| Crystal | Symmetry | Case | expt. | Functional | Remark | Result |
|---|---|---|---|---|---|---|
| MgCdZn₂S₄ | P-42m | (001) plane strained biaxially by -2% | - | PET-OMAD-S (machine-learned potential) | without LO-TO splitting | highest zone-center phonon frequency 368 cm⁻¹ |
| Mg2TiAl | P4/mmm | - | - | HSE06 | - | formation energy -0.06 eV per atom |
| Cd3Pt4Hg | I4/mmm | - | - | r2SCAN+SOC | - | volume 17.1 Å³ per atom |
| ScGaAl₂N₄ | Pmm2 | (001) plane strained biaxially by +1.5% | - | DSH | - | calculated band gap 4.41 eV |
| CaPdRuSi₂ | I-4m2 | - | - | r2SCAN-L | - | formation energy -0.73 eV per atom |
| CrCdGaF₆ | P312 | - | - | PBEsol | without LO-TO splitting | highest zone-center phonon frequency 486 cm⁻¹ |
| lonsdaleite (carbon) | - | - | volume = 5.56 Å³/atom (diffraction) | r2SCAN | - | volume 5.7 Å³ per atom |
| Ca₂PdAu | Fm-3m | - | - | SOGGA | - | lowest optical phonon at the zone centre (negative if imaginary) 57.90 cm⁻¹ |
| Sn2Si2Ge | R3m | -1.6% uniaxial strain along [0001] | - | GFN1-xTB (tight binding) | - | energy relative to the unstrained cell 1.860 meV/atom; uniaxial stress, positive in tension -1.450 GPa |
| In3GaAl2As6 | P-4m2 | - | - | evGW@r2SCAN | - | calculated band gap 1.33 eV |
| lead titanium oxide | P2₁/m | (100) plane strained biaxially by +3% | - | DD-PBE0+SOC | - | calculated smallest direct gap 4.305 eV |
| PbSiS₂Se₂ | C2 | - | - | vdW-DF-cx | - | calculated band gap 0.53 eV |
| Sc₆O | P-31m | pressurized to 1 GPa | - | PBEsol | - | calculated band gap 0.00 eV |
| wurtzite aluminum monophosphide | - | +1.6% (0001) biaxial strain, out-of-plane dimension fixed | unstrained AlP (F-43m): smallest direct gap = 3.6 eV (298 K, at zone centre) | HSE06 | - | calculated smallest direct gap 3.004 eV |
| AlSeH | P1 | on the lattice of GaSeH | - | r2SCAN+D3(BJ) | - | lowest optical phonon at the zone centre (negative if imaginary) 64.53 cm⁻¹ |
| Mg₄ZnSe₅ | R3m | pressurized to 1.5 GPa | - | r2SCAN+D4 | - | mean electronic relative permittivity 4.637; long-wavelength refractive index (mean over directions) 2.153; birefringence (extraordinary less ordinary index) -0.031 |
| Ba₄InGa₅Si₂ | Imm2 | - | - | PET-OMat-S (machine-learned potential) | - | volume 29.4 Å³ per atom |
| B₅P₂AsBi₂ | C2 | pressurized to 5 GPa | - | PBEsol+D3(BJ) | - | volume 14.1 Å³ per atom |
| CdSiF6 | Fm-3m | - | - | r2SCAN+D4 | - | mean electron effective mass 0.57 electron masses |
| HgF | I4/mmm | - | - | HISS | - | calculated band gap 2.29 eV |
| germanium oxide | I4/m | - | GeO2 (hexagonal, P3121): formation enthalpy = -551 kJ/mol (298 K) | LDA | doubtful: it includes the strain energy of another functional's geometry | formation energy -1.90 eV per atom |
| W₂MoGeC₄ | P3m1 | +1% (11-20) biaxial strain, out-of-plane dimension fixed | - | HSE06 | - | calculated band gap 0.00 eV |
| ThOsH6 | R-3m | - | - | r2SCAN | - | formation energy -0.47 eV per atom |
| Hf2CCd | R3m | on the lattice of Hf2CSn | - | HSE06 | - | density of states within about 0.2 eV of the Fermi level 0.441 states/eV per atom; mean Fermi velocity 4.708 10⁵ m/s |
| SrAgIn | Imm2 | -2.25% (001) biaxial strain, out-of-plane dimension fixed | - | LDA | - | density of states within about 0.2 eV of the Fermi level 0.592 states/eV per atom |
| magnesium pyrovanadate | C2/m | - | - | PET-MAD-S 1.6 (machine-learned potential) | - | shear modulus (Hill average) 41.43 GPa; Young's modulus (Hill average) 110.2 GPa; Poisson's ratio (Hill average) 0.330; longitudinal speed of sound in a polycrystal 7.058 km/s; transverse speed of sound in a polycrystal 3.557 km/s; elastic Debye temperature 517.2 K |
| Na₃Li₃TePo₂ | Imm2 | - | - | optB88-vdW | - | volume 29.7 Å³ per atom |
| BaCdPt2Ga | I-4m2 | - | - | AM05 | - | density of states within about 0.2 eV of the Fermi level 0.478 states/eV per atom |
| MoNi₃ | Pmmm | - | - | r2SCAN | - | formation energy 0.04 eV per atom |
| BiSbTe₅ | Cm | - | - | r2SCAN+D3(BJ) | - | hole mass (harmonic mean over directions) 0.587 m_e; shear modulus (Hill average) 7.53 GPa; Young's modulus (Hill average) 18.46 GPa; highest zone-centre vibration of the computed cell 176.6 cm⁻¹; Poisson's ratio (Hill average) 0.225 |
| iridium(IV) oxide | P4₂/mnm | [100] axis strained uniaxially by +1% | unstrained IrO2 (P42/mnm): volume = 10.68 Å³/atom (diffraction) | HSE06 | - | volume 10.5 Å³ per atom |
| Ge₂Sn₅C | Pmm2 | - | - | HSE06 | - | density of states within about 0.2 eV of the Fermi level 0.123 states/eV per atom |